{"compound": "SrPbI4", "space_group": "Imma", "method": "r²SCAN+rVV10", "volume [Å³ per atom]": 45}
{"compound": "In1 Lu1 Ru2", "space_group": "Fm-3m", "method": "DFT (r2SCAN)", "volume [Å³ per atom]": 17}
{"compound": "Mg1 Ni1 Si2", "space_group": "Cmcm", "method": "DFT-PBE", "volume [Å³ per atom]": 14}
{"compound": "Cr1 In1 S2", "space_group": "R3m", "method": "r²SCAN+rVV10", "volume [Å³ per atom]": 20}
{"compound": "hexagonal CsMgCl3", "space_group": "P63/mmc", "method": "DFT (r2SCAN)", "volume [Å³ per atom]": 29}
{"compound": "LiCoCrO4", "space_group": "P41", "method": "DFT (r2SCAN)", "volume [Å³ per atom]": 9}
{"compound": "Cs3YF6", "space_group": "Fm-3m", "experiment": "Cs3YF6 (I4/mmm): volume = 23.21 Å³/atom (diffraction)", "method": "hybrid DFT (HSE06)", "volume [Å³ per atom]": 25}
{"compound": "Na2WReO6", "space_group": "Fm-3m", "method": "DFT (r2SCAN)", "volume [Å³ per atom]": 12}
{"compound": "Al1 Au2", "space_group": "Pnma", "method": "DFT (r2SCAN)", "volume [Å³ per atom]": 16}
{"compound": "Ca8Mn2Se3S7", "space_group": "R-3m", "method": "r²SCAN+rVV10", "volume [Å³ per atom]": 23}
{"compound": "Ba4 O8 Re1 Ti1", "space_group": "Cmmm", "method": "DFT (r2SCAN)", "volume [Å³ per atom]": 15}
{"compound": "As3 C1 V5", "space_group": "P63/mcm", "method": "DFT-PBE", "volume [Å³ per atom]": 13}